Calculated properties

formula  space group  case  method  remark  heat of formation [eV per atom]  experiment
Ga$_{2}$AlAs$_{3}$  Cm, No. 8  44% unlike-species pairs, Cm ordering  SevenNet-0 (machine-learned potential)  -  -0.4  -
In6AsPO8  P23  -  DFT (LDA)  doubtful: it includes the strain energy of another functional's geometry  -1.3  -
GeNb$_{3}$C$_{3}$Sn  P3m1, No. 156  -  PET-OMat-S (machine-learned potential)  doubtful: it includes the strain energy of another functional's geometry  0.2  -
ZrVCl$_{6}$  Fm$\bar{3}$m, No. 225  -  SevenNet-0 (machine-learned potential)  not the ground state  -1.5  -
SrLaNi2S6  Fm-3m  -  PET-OMat-S (machine-learned potential)  -  -0.9  -
InCuO  Cmme, No. 67  -  WC  doubtful: it includes the strain energy of another functional's geometry  -0.4  -
Cd$_{3}$SeTe$_{2}$  Immm, No. 71  -  DFT (PBEsol)  -  -0.3  -
ScGa$_{2}$AlO$_{6}$  R3, No. 146  -  DFT (PBEsol)  -  -2.6  -
Co$_{2}$VP$_{2}$O$_{9}$  I4cm, No. 108  -  PBE+U  -  -2.3  -
GeMoN$_{2}$F$_{4}$  Amm2, No. 38  -  PBE+D3(BJ)  -  -1.4  -
Hg2Mn3O8  C2/m  -  DFT (PBE)  doubtful: it includes the strain energy of another functional's geometry  -1.2  -
GeVP$_{3}$  Pnma, No. 62  -  DFT (PBE)  -  -0.1  -
ScAuGe  F$\bar{4}$3m, No. 216  -  PET-MAD-S 1.6 (machine-learned potential)  -  -0.8  -
ScGaAlN3  P3m1  -  PET-MAD-S 1.6 (machine-learned potential)  -  -1.3  -
WTaS$_{2}$Te$_{2}$  P3m1, No. 156  -  rVV10  doubtful: it includes the strain energy of another functional's geometry  -0.5  -
InBiSb$_{2}$  P$\bar{4}$m2, No. 115  -  SevenNet-l3i5 (machine-learned potential)  doubtful: it relaxed to a cell whose proportions differ from the given one's by over 8%  0.1  -
In2SeS  P-6m2  -  SevenNet-l3i5+D3(BJ) (machine-learned potential)  -  -0.5  -
Ba2SrTi3O9  Amm2  -  SevenNet-l3i5 (machine-learned potential)  -  -3.1  -
InHg$_{3}$O$_{2}$  Pmma, No. 51  -  DFT (PBE)  -  -0.2  -
Pb$_{2}$SnSe$_{3}$  Cmmm, No. 65  -  PET-OMAD-S (machine-learned potential)  -  -0.5  -
HfMo$_{2}$N$_{3}$  P6$_{3}$/mmc, No. 194  -  DFT (PBE)  -  -0.9  -
PtMg2  Fm-3m  -  PET-OMat-S (machine-learned potential)  -  -0.6  PtMg2 (I4/mcm): formation enthalpy -196 kJ/mol, or -0.676 eV per atom (at 298 K, by solution calorimetry)
LaCrSb3  Pbcm  -  DFT (r2SCAN)  doubtful: it includes the strain energy of another functional's geometry  -0.6  -
Ag$_{2}$GaAlO$_{4}$  P$\bar{6}$m2, No. 187  -  DFT (PBE)  -  -1.6  -
HfNb$_{2}$CrC$_{4}$  R3m, No. 160  -  DFT (r2SCAN)  -  -0.6  -
TiMoN  P3m1, No. 156  -  DFT (PBEsol)  -  -1.0  -
AgIn  P-6m2  -  DFT (PBEsol)  -  0.0  -
In4NPAs2  R3m  -  DFT (r2SCAN)  -  -0.1  -
BaMgBi$_{2}$Sb$_{2}$  Cm, No. 8  -  r²SCAN+D3(BJ)  doubtful: it includes the strain energy of another functional's geometry  -0.3  -
Ga3SbSeTe5  Cm  -  DFT (PBE)  -  -0.2  -
W$_{3}$MoS$_{8}$  P$\bar{6}$m2, No. 187  -  r²SCAN+D3(BJ)-ATM+SOC  -  -1.0  -
SrPbPI  R3m, No. 160  -  rev-vdW-DF2  -  -1.1  -